Within r2SCAN+rVV10, SmSF in Cmme is found to have an atomic volume of 22.8 Å^3/atom. In the lab, SmSF (P4/nmm) shows a volume of 17.18 Å³/atom (diffraction).

Within r2SCAN, Os$_{2}$Ta$_{3}$C$_{3}$ in I4/mmm is found to have an atomic volume of 12.0 Å^3/atom.

Within r2SCAN+rVV10, GaBeSiP$_{3}$ in P222$_{1}$ is found to have an atomic volume of 17.8 Å^3/atom.

Within r2SCAN, ZnPdNa in P2/m is found to have an atomic volume of 21.7 Å^3/atom.

WFeB in Pnma was studied in r2SCAN, where its atomic volume equals 10.4 Å^3/atom.

HfZr3O8 in P-1 was studied in r2SCAN, where its atomic volume equals 11.7 Å^3/atom.

Within r2SCAN+rVV10, TaFe$_{3}$Se$_{5}$ in Pc is found to have an atomic volume of 23.7 Å^3/atom.

Os$_{5}$TaSc$_{2}$B$_{2}$ in P4/mbm was studied in r2SCAN, where its atomic volume equals 13.8 Å^3/atom.